Computed values

Within PET-OMat-S (machine-learned potential), HgZnCd$_4$Mg$_2$Te$_8$ in Imm2, #44 is found to have a shear modulus (VRH average) of 13.14 GPa, a VRH Young's modulus of 35.05 GPa, a highest Gamma-point phonon wavenumber of the calculated cell of 253.8 1/cm and a ΔH$_{mix}$ relative to MgCd$_2$ZnTe$_4$ (Amm2) and MgCd$_2$HgTe$_4$ (Amm2) of 0.337 meV/atom. Within PET-OMat-S+D3(BJ) (machine-learned potential), Sr$_4$SeS$_3$ in Pm-3m, #221 is found to have a shear modulus (VRH average) of 33.17 GPa, a VRH Young's modulus of 81.74 GPa, a highest Gamma-point phonon wavenumber of the calculated cell of 205.6 1/cm, a ΔH$_{mix}$ relative to SrSe (Fm-3m) and SrS (Fm-3m) of 11.31 meV/atom, a Poisson's ratio (Hill) of 0.232 and a polycrystalline longitudinal sound velocity of 4.911 km/s. Ga2TeSe in P3m1 was studied in PET-OMat-S+D3(BJ) (machine-learned potential), where its shear modulus (VRH average) equals 17.36 GPa, its VRH Young's modulus equals 43.34 GPa, its c$_{11}$ equals 77.90 GPa, its c$_{12}$ equals 22.53 GPa, its c$_{13}$ equals 11.55 GPa and its c$_{33}$ equals 34.67 GPa. ZnMg$_3$Ge$_2$Si$_2$N$_8$ in P1, #1 was studied in PET-MAD-S 1.6+D3(BJ) (machine-learned potential), where its shear modulus (VRH average) equals 104.0 GPa, its VRH Young's modulus equals 260.5 GPa, its highest Gamma-point phonon wavenumber of the calculated cell equals 892.4 1/cm and its ΔH$_{mix}$ relative to Mg$_2$GeSiN$_4$ (Pc) and Zn$_2$GeSiN$_4$ (Pc) equals -4.378 meV/atom. AlInPSb in P3m1, #156 was studied in DFT (PBEsol), where its shear modulus (VRH average) equals 28.94 GPa, its VRH Young's modulus equals 74.75 GPa, its c$_{11}$ equals 102.5 GPa, its c$_{12}$ equals 42.27 GPa, its c$_{13}$ equals 31.11 GPa and its c$_{33}$ equals 123.8 GPa. Within r2SCAN meta-GGA, W$_3$MoO$_{12}$ in Im-3m, #229 is found to have a shear modulus (VRH average) of 134.2 GPa, a VRH Young's modulus of 341.4 GPa, a highest Gamma-point phonon wavenumber of the calculated cell of 1038 1/cm, a Poisson's ratio (Hill) of 0.272, a polycrystalline longitudinal sound velocity of 8.197 km/s and a polycrystalline shear wave velocity of 4.587 km/s. Within MACE-MPA-0 (machine-learned potential), Mo$_2$Ti$_2$CN$_3$ in Imm2, #44 is found to have a shear modulus (VRH average) of 124.1 GPa, a VRH Young's modulus of 327.8 GPa, a Poisson's ratio (Hill) of 0.321, a polycrystalline longitudinal sound velocity of 8.162 km/s, a polycrystalline shear wave velocity of 4.193 km/s and an elastic-constant Debye temperature T$_D$ of 647.9 K. Within SevenNet-0 (machine-learned potential), GaScMgO$_4$ in R3m, #160 is found to have a shear modulus (VRH average) of 60.53 GPa, a VRH Young's modulus of 159.9 GPa, a c$_{11}$ of 233.2 GPa, a c$_{12}$ of 118.5 GPa, a c$_{13}$ of 105.8 GPa and a c$_{33}$ of 217.0 GPa. rock-salt PbSe in Fm-3m was studied in DFT (PBE), where its shear modulus (VRH average) equals 27.22 GPa, its VRH Young's modulus equals 68.38 GPa, its c$_{11}$ equals 115.4 GPa, its c$_{12}$ equals 12.34 GPa, its c$_{44}$ equals 17.23 GPa and its Poisson's ratio (Hill) equals 0.256. Measurements on PbSe (Fm-3m) find a shear modulus of 25.4 GPa, a Young's modulus of 64.3 GPa (polycrystal, resonant ultrasound spectroscopy), a C11 of 117.8 GPa (cubic, single crystal, 298 K), a C12 of 19.8 GPa (rock salt, 195.8 K), a C44 of 16 GPa (cubic) and a Poisson's ratio of 0.291 (isotropic average of measured elastic constants). Sc$_2$BiInTe$_6$ in Pm, #6 was studied in PET-MAD-S 1.6+D3(BJ) (machine-learned potential), where its shear modulus (VRH average) equals 18.84 GPa, its VRH Young's modulus equals 47.71 GPa, its highest Gamma-point phonon wavenumber of the calculated cell equals 232.1 1/cm and its Poisson's ratio (Hill) equals 0.266. Within MACE-MPA-0+D3(BJ) (machine-learned potential), LiBi$_4$Sb$_4$InTe$_{14}$ in P2/m, #10 is found to have a shear modulus (VRH average) of 18.04 GPa, a VRH Young's modulus of 46.86 GPa, a highest Gamma-point phonon wavenumber of the calculated cell of 218.2 1/cm, a Poisson's ratio (Hill) of 0.298, a polycrystalline longitudinal sound velocity of 2.987 km/s and a polycrystalline shear wave velocity of 1.601 km/s. Within PET-MAD-S 1.6 (machine-learned potential), Mg$_8$Ca$_3$Sr in P3m1, #156 is found to have a shear modulus (VRH average) of 18.37 GPa, a VRH Young's modulus of 45.09 GPa, a highest Gamma-point phonon wavenumber of the calculated cell of 264.4 1/cm, a ΔH$_{mix}$ relative to CaMg$_2$ (P63/mmc) and SrMg$_2$ (P63/mmc) of 2.008 meV/atom, a Poisson's ratio (Hill) of 0.227 and a polycrystalline longitudinal sound velocity of 5.252 km/s.